First-principles data

formula  symmetry  system  functional  remark  result  experimental value
Sb₂RuAlO₆  C2/m, #12  -  LDA  -  total magnetic moment per atom 0.00 Bohr magnetons per atom  -
MoSeTe  P3̄m1, #164  -  r²SCAN  -  computed VBM–CBM gap 0.44 eV  -
λ-MnO₂  -  -  PET-OMat-S (machine-learned potential)  -  cell volume per atom 11.6 Å³/atom  MnO2 (P42/mnm): volume = 9.21 Å³/atom (diffraction)
PtNi3Si4  Pm  -0.5% biaxial strain in the (001) plane  GGA-PBEsol  -  computed VBM–CBM gap 0.00 eV  -
FeAl  Pm-3m  -1.2% biaxial strain in the (001) plane  GGA-PBE  -  crystal density 5.860 g/cm^3; mean distance to the closest neighbouring atom 2.480 Å; shortest Al–neighbor distance in the first coordination shell 2.480 Å; longest Al–neighbour distance in the first coordination sphere 2.480 Å; strain along the (001) plane normal 1.305 %  unstrained FeAl (Pm-3m): density = 5.56 g/cm³
Fe₂InP  P2₁, #4  -2.4% biaxial strain in the (100) plane, other dimensions held  GGA-PBEsol  -  mean distance to the closest neighbouring atom 2.257 Å; shortest Fe–neighbor distance in the first coordination shell 2.150 Å; longest Fe–neighbour distance in the first coordination sphere 2.258 Å  -
SiGe  Pmma  -2.4% uniaxial strain along [001], other dimensions held  Tersoff (force field)  without LO-TO splitting  top zone-centre optical mode 530 cm-1  Si0.5Ge0.5 (diamond-type random alloy, Fd-3m): highest zone-centre phonon = 490 cm⁻¹ (film, 300 K, Raman scattering)
In5P4As  I-4  at 6 GPa  HSE06@PBE  -  computed VBM–CBM gap 1.40 eV  -
TaReS2Te2  Imm2  +1.5% biaxial strain in the (010) plane  r²SCAN  -  density of states within about 0.4 eV of the Fermi energy 0.459 states/eV per atom; E_strained − E_unstrained 3.613 meV/atom; mean in-plane stress σ∥ (positive = tensile) 1.616 GPa  -
Ta6Cr3Fe3C2  Imm2  -  GGA-PBE  -  largest local magnetic moment (spin contribution) 1.380 μ_B  -
LuAl₃O₆  R3, #146  -  MACE-MPA-0 (machine-learned potential)  without LO-TO splitting  top zone-centre optical mode 713 cm-1  -
Al₆PAs₃Sb₂  P3m1, #156  -  HSE06@PBE  -  computed VBM–CBM gap 1.01 eV  -
Li₈HfO₆  R3̄, #148  +3.6% biaxial strain in the (0001) plane  PET-OMAD-S (machine-learned potential)  -  cell volume per atom 9.2 Å³/atom  -
AuGaSSe  -  2D form, on the lattice of InGaSSe  GGA-PBE  doubtful  E_vac − EF 5.24 eV  -
In3GaSe4  P3m1  -0.5% biaxial strain in the (0001) plane  rev-vdW-DF2  -  cell volume per atom 28.6 Å³/atom  -
antifluorite Li2Te  Fm-3m  -  HSE06@PBE  -  computed VBM–CBM gap 3.11 eV  -